We ran SevenNet-l3i5 (machine-learned potential) on AlInO3 in R3c (+1.5% biaxial strain in the (0001) plane) and found that its strain energy per atom is 6.245 meV atom⁻¹ and its mean in-plane normal stress in the tension-positive convention is 6.185 GPa.
We ran rigid-ion Morse (force field) on Si3GeO8 in Cmmm and found that its bulk modulus is 296 GPa.
We ran DFT (LDA) on LiSbO2 in Pmma (+2% biaxial strain in the (001) plane) (remark: doubtful: it relaxed to a cell whose proportions differ from the given one's by over 8%) and found that its strain energy per atom is 6.223 meV atom⁻¹ and its mean in-plane normal stress in the tension-positive convention is 3.904 GPa.
Measurements on unstrained SiO2 (amorphous, fused silica) find a band gap of 9.0 eV (298 K). When beta-cristobalite silicon dioxide in Fd-3m (+1% biaxial strain in the (111) plane) is calculated with WC, the computed energy gap is 5.48 eV.
We ran DFT-PBEsol on Sn3Ag6Au5 in P3m1 and found that its mean atomic volume is 18.6 Å3/atom.
We ran DFT-PBE on Al9NbTa2 in Fmmm (-0.8% uniaxial strain along [001]) and found that its maximum first-shell Ta–neighbour separation r_max is 2.886 angstrom and its average lateral strain is 0.108 %.
We ran PBE+D3(BJ) on Zn2Mg3S5 in Immm (remark: doubtful) and found that its electron effective mass is 0.33 m_e.
We ran SevenNet-l3i5 (machine-learned potential) on AlInAu in F-43m and found that its formation energy from the elements is -0.27 eV per atom.
When WHfN2 in P-6m2 is calculated with PET-OMAD-S (machine-learned potential), the G_Hill is 132.1 GPa, the polycrystalline Young's modulus (Hill) is 344.1 GPa, the C11 is 460.0 GPa, the C12 is 204.6 GPa, the C13 is 216.7 GPa and the C33 is 423.4 GPa.
Experimentally, unstrained Zr5Ge3 (P63/mcm) has a band gap of 0 eV (metallic, no gap). We ran DFT-PBE on Zr5Ge3 in P63/mcm (+3% uniaxial strain along [0001], other dimensions held) and found that its computed energy gap is 0.00 eV.
When In6PAs4Sb in Pm is calculated with PET-OMAD-S+D3(BJ) (machine-learned potential), the bulk modulus is 57 GPa.
We ran DFT-PBE on PdSeS in Pca21 (+1% biaxial strain in the (001) plane) (remark: doubtful) and found that its near-Fermi-level density of states (DOS, window half-width ≈ 0.4 eV) is 0.252 states/eV per atom.
When BaGeCO in P3m1 is calculated with PW91, the mean atomic volume is 18.1 Å3/atom.
When NiFeO2 in C2/m is calculated with DFT-PBE, the maximum atom-resolved spin moment is 3.186 μ_B.
When AlAgKF5 in Pmmm is calculated with PBE+D3 (remark: doubtful), the reciprocal of the direction-averaged inverse hole effective mass is 5.211 m_e.
In experiments on MgZn3O4 (alloy, P63mc), the band gap is 3.83 eV (film, optical absorption). We ran DFT (LDA) on MgZn3O4 in Amm2 (-2.4% uniaxial strain along [010]) and found that its computed min. direct gap is 1.150 eV.
We ran DFT-PBE on Ga2In2P3Sb in Pm and found that its formation energy from the elements is -0.19 eV per atom.
We ran PET-OMAD-S (machine-learned potential) on VNb3CN3 in Pmm2 (+1% uniaxial strain along [010]) and found that its strain energy per atom is 1.632 meV atom⁻¹ and its tension-positive uniaxial stress is 5.016 GPa.
Measurements on AlInP2 (alloy, F-43m) find a refractive index of 2.9251 (film, at 1735.21 nm, spectroscopic ellipsometry at 1.735 µm). When AlInP2 in P-4m2 (+1% biaxial strain in the (001) plane) is calculated with DFT-PBE, the softest optical mode frequency at q = 0 (negative if unstable) is 101.7 cm-1, the average high-frequency dielectric constant is 9.518 and the isotropically averaged refractive index n(λ → ∞) is 3.085.
We ran DFT (LDA) on Nb2S3Se in P3m1 and found that its mean atomic volume is 19.1 Å3/atom.
We ran DFT-PBE on Ga4P2AsSb in Amm2 and found that its G_Hill is 39.87 GPa, its polycrystalline Young's modulus (Hill) is 98.40 GPa, its Poisson's ratio (Voigt–Reuss–Hill average) is 0.234, its Vickers hardness (empirical model) is 6.020 GPa, its longitudinal acoustic velocity (polycrystalline average) is 4.942 km s⁻¹ and its shear sound speed (polycrystalline) is 2.912 km s⁻¹.
We ran PET-OMAD-S (machine-learned potential) on C40 VSi2 in P6222 (+1% biaxial strain in the (0001) plane) and found that its strain energy per atom is 2.804 meV atom⁻¹ and its mean in-plane normal stress in the tension-positive convention is 3.531 GPa.
Measurements on In2Ga3N5 (alloy, P63mc) find a band gap of 2.05 eV (film, optical transmission). When In2Ga3N5 in R-3m is calculated with DFT-PBE, the computed energy gap is 0.38 eV.
We ran DFT-PBE on CoFeMn2 in P4mm (+0.75% biaxial strain in the (110) plane) and found that its mean atomic volume is 11.6 Å3/atom.
When NiSi2 in Fm-3m (-3% uniaxial strain along [110]) is calculated with DFT-PBE, the near-Fermi-level density of states (DOS, window half-width ≈ 0.2 eV) is 0.295 states/eV per atom and the Fermi velocity averaged over the Fermi surface is 6.298 10⁵ m/s.
We ran DFT-PBE on ScLi6Na in R-3m and found that its mean atomic volume is 22.2 Å3/atom.
We ran vdW-DF-cx on Sn2AsI in R-3m and found that its mean atomic volume is 30.0 Å3/atom.
We ran HSE06@PBE on LuCsC2O6 in C2/c and found that its computed min. direct gap is 6.739 eV.
We ran DFT-PBEsol on CuInO in P2/c (+1.5% uniaxial strain along [100]) and found that its computed energy gap is 0.00 eV.
When Fe2BiTiO6 in R3 (+4.5% biaxial strain in the (0001) plane) is calculated with DFT-PBEsol, the relative change in the (0001) interplanar spacing is -5.582 %.
When hafnium germanate in P-4m2 is calculated with DFT-PBEsol, the softest optical mode frequency at q = 0 (negative if unstable) is -89.94 cm-1.
In the lab, Zn0.75Mg0.25S (alloy, P63mc) shows a band gap of 3.95 eV (film, 300 K, optical transmission). When MgZn3S4 in Pmm2 is calculated with HSE06@PBE, the computed min. direct gap is 3.387 eV.